| formula | symmetry | case | theory | remark | result | measured |
|---|---|---|---|---|---|---|
| orthorhombic ZnCa3O4 | Pmn21, no. 31 | - | GW (G₀W₀@PBEsol) | - | calculated largest eigenvalue gap in the neighborhood of the Fermi level 3.989 eV; calculated highest occupied to lowest unoccupied eigenvalue gap 3.989 eV | - |
| Zn4SSe3 | Amm2 | - | r2SCAN+SOC | - | calculated largest eigenvalue gap in the neighborhood of the Fermi level 1.838 eV; calculated highest occupied to lowest unoccupied eigenvalue gap 1.838 eV | - |
| ilmenite-type magnesium metagermanate | R-3, no. 148 | C incorporated on the Ge sublattice, site fraction 1/8 | HSE06 | - | calculated largest eigenvalue gap in the neighborhood of the Fermi level 5.013 eV; calculated highest occupied to lowest unoccupied eigenvalue gap 5.013 eV | undoped MgGeO3 (Pbca): optical gap = 5.68 eV (polycrystal, 295 K, diffuse reflectance) |
| alpha-BiI | C2/m | - | B3PW91 | - | calculated largest eigenvalue gap in the neighborhood of the Fermi level 1.531 eV; calculated highest occupied to lowest unoccupied eigenvalue gap 1.531 eV | band gap = 0.17 eV (roughly, a direct gap, at 80 K, by angle-resolved photoemission, on a single crystal) |
| cubic AlFeCrHf | F-43m, no. 216 | - | HSE06 | doubtful | calculated largest eigenvalue gap in the neighborhood of the Fermi level 1.217 eV; calculated highest occupied to lowest unoccupied eigenvalue gap 1.217 eV; maximum site-projected spin moment 3.672 μ_B | - |
| Zr2TiNi4Sb4 | I-42m | - | r2SCAN-L | - | calculated largest eigenvalue gap in the neighborhood of the Fermi level 0.586 eV; calculated highest occupied to lowest unoccupied eigenvalue gap 0.586 eV | - |
| rhombohedral Sn3TiS7Se | R3m, no. 160 | - | GW (G₀W₀@r2SCAN) | - | calculated largest eigenvalue gap in the neighborhood of the Fermi level 1.325 eV; calculated highest occupied to lowest unoccupied eigenvalue gap 1.325 eV | - |
| scheelite-type YVO4 | I41/a | Li substituting for V, 1 in 8 | r2SCAN+rVV10 | - | calculated largest eigenvalue gap in the neighborhood of the Fermi level 1.479 eV; calculated highest occupied to lowest unoccupied eigenvalue gap 1.479 eV | undoped YVO4 (I41/amd): band gap = 3.7 eV (phosphor host, Eu activated) |
| AlSi13C2Ge12 | P1 | - | AM05 | - | calculated largest eigenvalue gap in the neighborhood of the Fermi level 0.363 eV; calculated highest occupied to lowest unoccupied eigenvalue gap 0.000 eV | - |
| tetragonal Rb2SiH5F | I4mm, no. 107 | neutral F-site vacancy, cell size N_atoms = 36 | HSE06 | - | calculated largest eigenvalue gap in the neighborhood of the Fermi level 2.223 eV; calculated highest occupied to lowest unoccupied eigenvalue gap 1.287 eV; total spin magnetic moment of the cell 1 μ_B; maximum site-projected spin moment 0.104 μ_B | - |
| CaBi2TiO6 | R3 | - | sX-LDA | - | calculated largest eigenvalue gap in the neighborhood of the Fermi level 4.056 eV; calculated highest occupied to lowest unoccupied eigenvalue gap 4.056 eV | - |
| RaPdO2 | Cmcm | - | r2SCAN+rVV10 | - | calculated largest eigenvalue gap in the neighborhood of the Fermi level 0.909 eV; calculated highest occupied to lowest unoccupied eigenvalue gap 0.909 eV | - |
| rhombohedral ZnLaPS | R-3m, no. 166 | neutral P-site vacancy, cell size N_atoms = 32 | HSE06 | - | calculated largest eigenvalue gap in the neighborhood of the Fermi level 1.102 eV; calculated highest occupied to lowest unoccupied eigenvalue gap 0.000 eV | - |
| tetragonal ordered Cd0.25Hg0.375Zn0.375S | P-4, no. 81 | Bi incorporated on the Cd sublattice (site 1 of 2), site fraction 1/4 | HSE06 | - | calculated largest eigenvalue gap in the neighborhood of the Fermi level 1.481 eV; calculated highest occupied to lowest unoccupied eigenvalue gap 0.000 eV | - |
| Si5C3 | I-42m | neutral Si vacancy (3-fold site), 40-atom cell | LDA | doubtful: a label or description may not fit the structure that was computed | calculated largest eigenvalue gap in the neighborhood of the Fermi level 0.497 eV; calculated highest occupied to lowest unoccupied eigenvalue gap 0.066 eV | - |
| Rb4Cl3Br | I4/mmm | S substituting for Cl (site 1 of 2), 1 in 15 | HSE06 | - | calculated largest eigenvalue gap in the neighborhood of the Fermi level 2.829 eV; calculated highest occupied to lowest unoccupied eigenvalue gap 1.893 eV; total spin magnetic moment of the cell 1 μ_B | - |